Computed values

We ran mBEEF on Cr$_2$WNb in Fm$\bar{3}$m and found that its heat of formation is 0.12 eV per atom.
When FeCo2Pt5 in Imma is calculated with SOGGA (remark: doubtful: it includes the strain energy of another functional's geometry), the heat of formation is -0.09 eV per atom.
We ran r2SCAN meta-GGA on IrLa$_4$SeS$_2$ in P2/m and found that its heat of formation is -1.98 eV per atom.
We ran PET-OMat-S (machine-learned potential) on InGa4N2As3 in Imm2 and found that its heat of formation is -0.12 eV per atom.
When CoPd2PtTe6 in R-3 is calculated with HSE06 hybrid DFT, the heat of formation is -0.32 eV per atom.
We ran r²SCAN+rVV10 on Sc3Ni4Zn2 in C2/m and found that its heat of formation is -0.40 eV per atom.
When Re$_3$TiS$_4$Se$_4$ in P3m1 is calculated with r2SCAN meta-GGA (remark: doubtful: it includes the strain energy of another functional's geometry), the heat of formation is -0.50 eV per atom.
When PtTi$_2$Se$_6$ in C2/m is calculated with HSE06+D3(BJ), the heat of formation is -0.95 eV per atom.
We ran DFT (PBEsol) on uranium diantimonide (USb$_2$) in P4/nmm and found that its heat of formation is -0.20 eV per atom. When USb2 (P4/nmm) is measured, the formation enthalpy is -176 kJ/mol (at 298 K, from a table of recommended values).
When Cd$_3$Mg$_2$S$_3$Se$_2$ in R3m is calculated with r2SCAN meta-GGA, the heat of formation is -1.09 eV per atom.
We ran MACE-MPA-0 (machine-learned potential) on CuGdMg$_2$ in I4/mmm and found that its heat of formation is 0.07 eV per atom.
When Au$_2$YMg in Amm2 is calculated with PET-OMAD-S (machine-learned potential), the heat of formation is -0.70 eV per atom.